Calculated properties

r2SCAN+rVV10 run on CdAl₄Sb₄S(120) surface (space group I4̄, #82) finished: surface energy = 0.65 J/m²
DFT-r2SCAN run on Rb2KZn2F7 (space group I4/mmm) finished: bulk modulus = 57 GPa
DFT-r2SCAN run on half-Heusler ZrPdPb (space group F-43m) finished: volume = 22.2 Å³ per atom
HSE06+D3 run on Cu2ZnSnS4 (space group I-4) finished: calculated least direct gap = 1.54 eV, calculated band gap with spin-orbit coupling = 1.54 eV, density = 4.71 g/cm³, energy above competing phases = -19 meV/atom [measured: density = 4.404 g/cm³ (single crystal)]
DFT-r2SCAN run on TbSc₂ (space group R3̄m, #166) finished: density = 5.06 g/cm³, states at Fermi level = 0.83 per eV per atom
r2SCAN+rVV10 run on CaZn₂As₂ (space group P3̄m1, #164) finished: calculated band gap = 0.89 eV
DFT-HSE06 run on CsMgI₃ (cesium magnesium iodide) (space group P6₃/mmc, #194) finished: calculated band gap = 4.05 eV [measured: band gap = 4.8 eV (CsNiCl3 type, approximate value)]
r2SCAN+U fit to orders, Monte Carlo run on Mg₃NiO₄ (space group Pm3̄m, #221), transition: Néel finished: Néel temperature by the fit to orders = 347 K
linear response in r2SCAN run on CaNiGeN (space group P4/nmm, #129) finished: electron-phonon coupling λ in r2SCAN = 0.32
DFT-r2SCAN run on YZnGa (space group P6₃/mmc, #194) finished: net magnetic moment = 0.00 μB per atom
DFT-r2SCAN run on BaSbO₃(311) surface (space group Fm3̄m, #225) finished: surface energy = 0.35 J/m²
HSE06+D3 run on K2PtTe2 (space group Immm) finished: bulk modulus in HSE06 = 32 GPa, shear modulus in HSE06 = 15 GPa, Young's modulus in HSE06 = 38 GPa, mean sound speed = 1.772 km/s, shear modulus of the softest plane and direction = 4.5 GPa
DFT-HSE06 run on CdSO₄ (cadmium sulfate) (space group F4̄3m, #216) finished: calculated least direct gap = 5.37 eV
r2SCAN+rVV10 run on Pb₃SnTe₄(210) surface (space group Pm3̄m, #221) finished: surface energy = 0.41 J/m²
DFT-r2SCAN run on Co2CrAl (space group Fm-3m), (331) surface finished: work function = 4.29 eV
DFT-r2SCAN run on Fe₄Pt(100) surface (space group I4/m, #87) finished: work function = 4.24 eV
r2SCAN+rVV10 run on RbPb₂F₅(110) surface (space group Immm, #71) finished: surface energy = 0.31 J/m²
DFT-r2SCAN run on HfIrZn (space group Cmcm) finished: calculated band gap = 0.00 eV
r2SCAN+U run on olivine manganese orthogermanate finished: largest atomic moment = 4.26 μB, magnetisation = 0.00 T, lead of parallel spins over the best other order = -21 meV per magnetic atom
DFT-r2SCAN run on Nd₁₀In₃Te₃ (space group P6̄2m, #189) (remark: 4f moments left out; the magnetic order is undecided) finished: net magnetic moment = 0.00 μB per atom
r2SCAN+rVV10 run on ScNbN₂ (space group P6₃/mmc, #194) finished: net magnetic moment = 0.00 μB per atom
DFT-r2SCAN run on V₆NiGa (space group Pm3̄, #200) finished: density = 6.92 g/cm³, energy above competing phases = 38 meV/atom, states at Fermi level = 1.06 per eV per atom
rev-vdW-DF2 run on rock-salt lead telluride (space group Fm3̄m, #225) finished: volume = 34.6 Å³ per atom [measured: volume = 33.90 Å³/atom (diffraction)]
r2SCAN+DMFT at 600 K with a fixed double counting run on Fe₁₃Co₃ (space group P4/mmm, #123) finished: magnetic ions' share of the states at the poorer edge of the gap by DMFT, taken as 0 if there is no gap or a wide band sets it = 0.00 %, mean lasting moment of the Fe atoms by DMFT = 1.85 μB
r2SCAN+rVV10 run on ZnSe2 (space group P-421m) finished: bulk modulus = 28 GPa
r2SCAN+rVV10 run on Ra₃Y₄O₉ (space group R32, #155) finished: formation energy = -3.47 eV per atom
DFT-r2SCAN run on TiSn9O20 (space group C2/m) finished: volume = 11.9 Å³ per atom
PBEsol+DMFT at 600 K with a fixed double counting run on CaMnGe (space group P4/nmm) finished: magnetic ions' share of the states at the poorer edge of the gap by DMFT, taken as 0 if there is no gap or a wide band sets it = 0.00 %
DFT-r2SCAN run on SrAg3Sb2 (space group C2/m) finished: volume = 24.7 Å³ per atom
DFT-r2SCAN run on Mn₃Ir (space group P6₃/mmc, #194) finished: gain of a non-collinear order over the lowest collinear one = 49.1 meV per magnetic atom, gain of a non-collinear order with the crystal held = 49.8 meV per magnetic atom, gain of a non-coplanar order over the lowest flat or collinear one = 0.0 meV per magnetic atom, gain of the lowest order found, collinear or not, over the try's own = 56.7 meV per magnetic atom, angle between the nearest spins that lie on no one line = 120 °, net moment per magnetic atom with spins free to turn = 0.00 μB
DFT-r2SCAN run on RbSrCl₃ (space group Pm3̄m, #221) finished: net magnetic moment = 0.00 μB per atom
DFT-HSE06 run on BaTe₂O₆ (space group Cmcm, #63) finished: calculated band gap = 3.33 eV